Calculated properties

compound & space group & case & functional & remark & ω$_{max}$(Γ) [cm⁻¹] & measured \\
\hline
Mg3Sb2P4 & P-43m & +3.6% biaxial strain in the (001) plane & DFT (PBEsol) & without LO-TO splitting & 325 & - \\
1T-HfSe2 & P-3m1 & -1.5% biaxial strain in the (0001) plane, other dimensions held & PBE+D3(BJ) & without LO-TO splitting & 226 & - \\
AsIMg$_{2}$ & R3m, no. 160 & - & PBE+D3(BJ) & without LO-TO splitting & 349 & - \\
hexagonal trilithium phosphide & P6$_{3}$/mmc, no. 194 & +1% biaxial strain in the (11-20) plane, other dimensions held & MACE-MPA-0+D3(BJ) (machine-learned potential) & without LO-TO splitting & 490 & - \\
3C-carborundum & - & at 4 GPa & DFT (PBE) & without LO-TO splitting & 791 & SiC (3C (zinc blende), F-43m) at ambient pressure: highest zone-centre phonon 797.5 cm⁻¹ (292 K, FTIR reflectance) \\
CdO$_{2}$Zn & R3m, no. 160 & +2% uniaxial strain along [0001] & PET-OMat-S (machine-learned potential) & without LO-TO splitting & 509 & - \\
wurtzite GaAs & P63mc & -3% biaxial strain in the (0001) plane & Tersoff (force field) & without LO-TO splitting & 366 & GaAs (P63mc): highest zone-centre phonon 267 cm⁻¹ (nanostructure, Raman scattering at room temperature) \\
C$_{2}$TaTi & R$\bar{3}$m, no. 166 & - & DFT (PBEsol) & without LO-TO splitting & 728 & - \\